formula  space group  case  functional  remark  result  experimental value
hexagonal ZrZnCu  P-6m2  on the lattice of ZrAuCu  r²SCAN  doubtful  resistivity from phonons at 300 K (along c) 31.11 μΩ cm; electron-phonon coupling constant λ 0.934  -
orthorhombic HfZr2N  Immm  -  GGA-PBEsol  -  transverse speed of sound in a polycrystal 2.487 km/s; elastic Debye temperature 319.2 K  -
InAlGa2TeSe3  Cm  -  rVV10  -  shear modulus (Hill average) 14.86 GPa; Young's modulus (Hill average) 37.65 GPa; highest zone-centre vibration of the computed cell 350.9 cm⁻¹; energy of mixing from InGa3TeSe3 and InAl3TeSe3 in the Cm structure -4.049 meV/atom; Poisson's ratio (Hill average) 0.266  -
rhombohedral InGa4PAs4  R3m  -  GGA-PBEsol  -  formation energy -0.28 eV per atom  -
rhombohedral ScCa2BiO6  R3  -  GW (G0W0 from HSE06)  -  computed smallest direct gap 4.855 eV  -
CaPb2SnTe4  P2/m  -  GGA-PBEsol  -  lowest optical phonon at the zone centre (negative if imaginary) 27.44 cm⁻¹  -
LaCoPoO6  P312  +3% biaxial strain in the (0001) plane  r²SCAN  -  strain normal to the (0001) plane -3.214 %  -
NaAsF6  R-3  -  GGA-PBEsol  -  shear modulus (Hill average) 8.35 GPa; Young's modulus (Hill average) 19.23 GPa; elastic constant C11 18.20 GPa; elastic constant C12 -2.10 GPa; elastic constant C13 8.90 GPa  -
rhombohedral BiAlO3  R3c  +2.4% biaxial strain in the (11-20) plane  GGA-PBEsol  doubtful: two programs disagree under PBEsol  static dielectric constant 45.4  unstrained BiAlO3 (rhombohedral, R3c): static permittivity 94.2 (ceramic, 298 K)
cubic Al3Si  Pm-3m  -  vdW-DF2  -  formation energy 0.22 eV per atom  -
tetragonal NaBaBi  P4/nmm  -  PET-OMat-S (machine-learned potential)  -  lowest optical phonon at the zone centre (negative if imaginary) 42.38 cm⁻¹; mean lattice thermal conductivity at 300 K 1.782 W/(m K); lattice thermal conductivity across the c axis at 300 K 1.977 W/(m K); lattice thermal conductivity along the c axis at 300 K 1.393 W/(m K); mean lattice thermal conductivity at 300 K with a single isotope of each element 1.785 W/(m K)  -
hexagonal Zr6RuIn2  P-62m  -  HSE06  -  computed band gap 0.00 eV  -
SrIr2B2N  I4/mmm  at 5 GPa  GGA-PBEsol  -  volume 12.3 Å³ per atom  -
orthorhombic Ti2MoAl2  Amm2  -  AM05  doubtful: it includes the strain energy of another functional's geometry  formation energy -0.24 eV per atom  -
Pb5SnSe6  P-3m1  -  r²SCAN+rVV10  -  computed band gap 0.41 eV  -
tetragonal CaMgO2  P4/nmm  -  MACE-MPA-0+D3(BJ) (machine-learned potential)  -  formation energy -2.86 eV per atom  -
tetragonal K4H3F  I4/mmm  -  r²SCAN+SOC  -  volume 21.4 Å³ per atom  -
CoNi5  P4/mmm  -  GGA-PBEsol  -  elastic constant C13 181.8 GPa; elastic constant C33 334.0 GPa; elastic constant C44 156.0 GPa; largest spin moment on one atom 1.711 μB; Poisson's ratio (Hill average) 0.288; longitudinal speed of sound in a polycrystal 6.429 km/s  -
trigonal Ga4N2PAs  P3m1  -  GGA-PBEsol  -  density of states within about 0.2 eV of the Fermi level 0.078 states/eV per atom  -
bismuthinite (Bi2S3)  Pnma  -  SCAN+rVV10  -  volume 25.1 Å³ per atom  volume 25.35 Å³/atom (diffraction)
HfTaW2C4  Cmmm  -  r²SCAN+SOC  -  volume 11.0 Å³ per atom  -
MgCd3Se4  P3m1  -  r²SCAN  -  density 4.981 g/cm³; mean distance to the nearest neighbour 2.626 Å; lattice constant a 4.311 Å; lattice constant c 14.03 Å; mean distance from the Se site to its 4 nearest neighbours 2.637 Å  -
monoclinic VTeSe  P2/m  -  r²SCAN  doubtful: it includes the strain energy of another functional's geometry  energy of mixing from VTe2 and VSe2 in the P-3m1 structure -0.539 meV/atom  -
wurtzite-kesterite Cu2ZnSiS4  -  -0.75% biaxial strain in the (001) plane  GGA-PBEsol  -  static dielectric constant 9.6  -
tetragonal TiMoCu  P4/nmm  -  GGA-PBEsol  -  elastic constant C33 310.3 GPa; elastic constant C44 79.99 GPa; Poisson's ratio (Hill average) 0.300; longitudinal speed of sound in a polycrystal 6.128 km/s; transverse speed of sound in a polycrystal 3.278 km/s; elastic Debye temperature 450.3 K  -
trigonal ScLaAl2Si2  P-3m1  -  TM  -  density of states within about 0.2 eV of the Fermi level 0.307 states/eV per atom  -
rhombohedral Cd3Hg2SeTe4  R3m  -0.8% biaxial strain in the (10-10) plane  Stillinger-Weber (force field)  -  energy relative to the unstrained cell 0.980 meV/atom; mean in-plane stress, positive in tension -0.604 GPa  -
RbIF2  P63/mmc  -  vdW-DF3-opt1  -  volume 27.7 Å³ per atom  -
orthorhombic CsAuZnTe2  Cmme  -  mTASK  -  computed smallest direct gap 2.982 eV  -
tetragonal FeCu4S4  I-42m  -  WC  -  volume 16.4 Å³ per atom  -
tetragonal LuMn2Si2  I4/mmm  -  r²SCAN  doubtful  formation energy -0.62 eV per atom  -
tetragonal Ta4CoSi  I422  -  LDA  doubtful: it includes the strain energy of another functional's geometry  energy of mixing from Ta2Si and Ta2Co in the I4/mcm structure -28.41 meV/atom  -